| compound | symmetry | experiment | theory | remark | calculated energy gap [eV] |
|---|---|---|---|---|---|
| LiGdHg30Se8S24 | P1 | - | DFT-HSE06 | - | 0.8 |
| CuSc3SiS7 | R-3 | - | DFT-r2SCAN | - | 1.5 |
| Ti2Cu2O | P-3m1 | - | DFT-r2SCAN | - | 0.0 |
| CdSnBi2 | I-42d | - | HSE06 with spin-orbit coupling | - | 0.0 |
| TlAgCd2S4 | P222_1 | - | DFT-HSE06 | - | 1.0 |
| BaAl2Te4 | Fddd | - | r²SCAN+rVV10 | - | 2.0 |
| Er3ZnN | Pnma | - | DFT-HSE06 | 4f levels left out | 0.0 |
| Li2ZrO3 | C2/c | - | DFT-HSE06 | - | 5.8 |
| CsLa8Au2Ge2As5Te2 | R3m | - | r²SCAN+rVV10 | - | 0.0 |
| MgIn2Te4 | P-42c | - | DFT-HSE06 | - | 1.6 |
| CuAu-ordered CuAlS2 | - | CuAlS2 (I-42d): band gap = 3.5 eV (optical absorption and thermoreflectance) | DFT-HSE06 | - | 2.8 |
| Li7AgCo8C32O32 | R3m | - | DFT-HSE06 | - | 4.3 |